First-principles data

According to HISS, a (100) film of KCuO2 (around 9 angstroms thick, outermost potassium swapped out for sodium) has an E_vac − E_CBM of 3.47 eV. At the vdW-DF-cx level, the (11-20) surface of TaNbN2 [P-6m2] (4.4 Å film) shows an E_vac − EF of 3.83 eV. According to GGA-PBEsol, a neutral Al monovacancy in Hf2Ti3Al2C3 [#166] (40-atom cell, chemical potentials of the pure elements) has a defect formation enthalpy ΔHf of 2.94 eV. According to vdW-DF, a Bi substitutional on Mg in MgIn2SnAs4 [#121] (substituted fraction x = 1/5) (remark: doubtful: it includes the strain energy of another functional's geometry) has a ΔE_sub of 2.50 eV. At the HSE level, an Au substitutional on Zn in Ba2ZnAl2 [#12] (substituted fraction x = 1/7) shows an electronic density of states near the Fermi level (within about 0.4 eV) of 0.636 states/eV per atom. According to optB88-vdW, a Ta substitutional on Pt in NbSnPtS6 [#156] (substituted fraction x = 1/4) (remark: doubtful: it includes the strain energy of another functional's geometry) has a ΔE_sub of -1.43 eV. According to HSE, a (110)-oriented surface of half-Heusler HfPtPb (4.5 Å thin film) has a computed minimum direct band gap of 0.477 eV. At the MEAM (force field) level, WNi8 [#139] shows a frequency of the lowest Γ-point optical mode (negative values denote imaginary frequencies) of 159.7 cm⁻¹. According to TASK, CdZnSnSe4 [I-4] has a computed largest gap near EF of 2.035 eV and a computed E_gap (HOMO-LUMO) of 2.035 eV. At the GGA-PBEsol level, Cu3Ge [P63/mmc] shows an electronic density of states near the Fermi level (within about 0.4 eV) of 0.272 states/eV per atom. According to BLYP, PdAg2F5 [C2/c] (remark: doubtful: it includes the strain energy of another functional's geometry) has a formation energy of -1.29 eV per atom. According to r²SCAN, TaNiSi [#62] has a mean atomic volume of 13.2 Å3/atom. According to HISS, a (100)-oriented surface of γ-TeO2 (10.7 Å thin film) has a computed minimum direct band gap of 4.621 eV. Experimentally, bulk TeO2 (alpha-TeO2 (paratellurite), P41212) has a smallest direct gap of 3.79 eV (powder, diffuse reflectance spectroscopy). According to vdW-DF-cx, a neutral Ga monovacancy (10-fold site) in BaCo2Ga9 [#191] (24-atom cell, chemical potentials of the pure elements) (remark: doubtful: it includes the strain energy of another functional's geometry) has a defect formation enthalpy ΔHf of 1.37 eV. According to PET-OMat-S (machine-learned potential), a Pt substitutional on Fe in ZrFeCo4 [#216] (substituted fraction x = 1/4) has a ΔE_sub of -1.19 eV. According to WC, a Zr substitutional on La in LaRuFeSi2 [#119] (substituted fraction x = 1/5) (remark: doubtful: it includes the strain energy of another functional's geometry) has a ΔE_sub of 0.62 eV.